Simulation summary

Task: estimate the HSEsol result for In2 S1 Se1 (space group No. 164).
Answer: calculated bandgap energy 1.3 eV

Task: estimate the rev-vdW-DF2 result for Cl at the C position (site 5 of 5) in Al4 C5 Hf1 Zr1 (space group No. 8) (substituted fraction x = 1/15).
Answer: electronic DOS in a window of about ±0.4 eV centered on the Fermi energy 0.110 states/eV per atom

Task: estimate the DFT (r2SCAN) result for an As1 Ca1 Mn2 P1(112̄0) slab (space group No. 156) (3.7-Å-thick slab).
Answer: E_vac − EF 3.5 eV

Task: estimate the DFT (r2SCAN) result for a C3 Ta2 V1(001) slab (space group No. 71) (14.0-Å-thick slab).
Answer: calculated bandgap energy 0.0 eV

Task: estimate the DFT (r2SCAN) result for the (110) surface of MnCo (space group Pm-3m) (6.0 Å film) (remark: doubtful).
Answer: E_vac − EF 4.4 eV

Q: What does PBE+D3 give for a neutral Al-on-In antisite (site 1 of 2) in Al1 Ga1 In2 O6 (space group No. 146) (supercell of 40 atoms)?
A: The calculated largest gap near EF is 2.149 eV and the calculated highest occupied to lowest unoccupied eigenvalue gap is 2.149 eV.

Task: estimate the DFT (PBE) result for a Ni1 Pd1 Si2(100) slab (space group No. 31) (5.1-Å-thick slab).
Answer: surface formation energy 1.4 J/m2

Task: estimate the DFT-LDA result for an A7 Sb(101̄1) slab (14.4-Å-thick slab).
Answer: E_vac − EF 4.5 eV
Experimentally, Sb (rhombohedral, R-3m) has a work function of 4.55 eV.

Task: estimate the WC result for a slab model of the (001) surface of Co2 Rh1 (approximately 12 Å thick, {110} in cubic notation, with iron replacing the outermost cobalt).
Answer: calculated bandgap energy 0.0 eV

Task: estimate the PET-OMat-S (machine-learned potential) result for C5 Nb1 Ta2 Ti2 (space group No. 12).
Answer: bulk modulus 279 GPa

Task: estimate the MACE-MPA-0 (machine-learned potential) result for Ni2 Pt1 Ru3 Si3 (space group No. 38).
Answer: V/N 13 Å³ per atom

Task: estimate the DFT (PBEsol) result for a Hf1 N2 W1(112̄0) slab (space group No. 187) (8.8-Å-thick slab).
Answer: surface formation energy 2.6 J/m2

Task: estimate the PET-MAD-S 1.6 (machine-learned potential) result for an As1 Sb1 Sn1 Zn1(112̄0) slab (space group No. 160) (4.3-Å-thick slab).
Answer: surface formation energy 0.5 J/m2

Q: What does DFT (PBE) give for the (11-20) surface of ZrTiN2 (space group P-6m2) (6.2 Å film)?
A: The electronic DOS in a window of about ±0.2 eV centered on the Fermi energy is 0.557 states/eV per atom.

Q: What does DFT (PBE) give for a Cr1 Na1 Se2(112̄0) slab (space group No. 166) (7.6-Å-thick slab)?
A: The ⟨dNN⟩ is 2.574 Å, the separation of the film's two opposite outermost atomic planes is 5.829 Å and the minimum distance between any two atoms is 2.418 Å.

Q: What does PW91 give for a nanosheet of tetragonal PbO (3-layer)?
A: The calculated lowest direct band-gap energy E_dir is 2.124 eV.
As measured, bulk PbO (P4/nmm) has a smallest direct gap of 2.84 eV (300 K, optical absorption).

Task: estimate the PBE+D3 result for a Ga1 In1 O3(0001) slab (space group No. 148) (9.4-Å-thick slab) (remark: doubtful: it includes the strain energy of another functional's geometry).
Answer: surface formation energy 1.4 J/m2

Task: estimate the HSE06@PBE result for a Ge1 O4 Sn1(010) slab (space group No. 65) (9.8-Å-thick slab).
Answer: ionisation energy 8.5 eV

Task: estimate the r2SCAN+rVV10 result for a Ge1 Mo1 Si1(010) slab (space group No. 43) (4.4-Å-thick slab).
Answer: E_vac − EF 4.4 eV

Q: What does PBE+D3(BJ) give for a nanosheet of S3 Se1 W2 (space group No. 8) (thickness 1 layer)?
A: The electron affinity χ is 3.6 eV.

Task: estimate the DFT (PBEsol) result for a neutral N vacancy defect (next to 1 Al and 3 Ga) in Al2 Ga1 N3 (space group No. 156) (24-atom cell, chemical potentials of the pure elements).
Answer: ΔEf 3.8 eV

Q: What does DFT-LDA give for Co3 Ni1 Si2 (space group No. 6) (remark: doubtful: it includes the strain energy of another functional's geometry)?
A: The formation energy is -0.5 eV/atom.

Q: What does DFT (PBE) give for Ni1 Si1 Ti1 (space group No. 129)?
A: The electronic DOS in a window of about ±0.4 eV centered on the Fermi energy is 0.640 states/eV per atom.

Task: estimate the revPBE result for the (11-20) surface of Si2CGe (space group R3m) (3.5 Å film).
Answer: ionisation energy 4.6 eV

Q: What does DFT (PBE) give for the (110) surface of LaAlGe (space group I41md) (4.5 Å film) (remark: doubtful: it includes the strain energy of another functional's geometry)?
A: The surface formation energy is 0.9 J/m2.

Q: What does AM05 give for Co1 Sn1 Th1 (space group No. 189) (remark: doubtful: it includes the strain energy of another functional's geometry)?
A: The formation energy is -0.6 eV/atom.

Q: What does rigid-ion Morse (force field) give for a tetragonal GeO₂(101) slab (7.3-Å-thick slab)?
A: The surface formation energy is 2.1 J/m2.

Task: estimate the TPSS result for Al5 Ti2 (space group No. 166).
Answer: electronic DOS in a window of about ±0.4 eV centered on the Fermi energy 0.642 states/eV per atom

Q: What does hybrid DFT (HSE06) give for a nanosheet of gray As (2-layer)?
A: The calculated bandgap energy is 0.3 eV.
Experimentally, bulk As (amorphous) has a band gap of 1.18 eV (300 K).

Q: What does DFT (PBEsol) give for a Pt1 Si2 Ti1(010) slab (space group No. 31) (11.2-Å-thick slab)?
A: The electronic DOS in a window of about ±0.2 eV centered on the Fermi energy is 0.758 states/eV per atom.

Task: estimate the DFT (PBEsol) result for a nanosheet of Bi1 Pb3 Sb5 Te12.
Answer: electron affinity χ 4.4 eV

Task: estimate the DFT-LDA result for C1 Si7 (space group No. 215).
Answer: V/N 17 Å³ per atom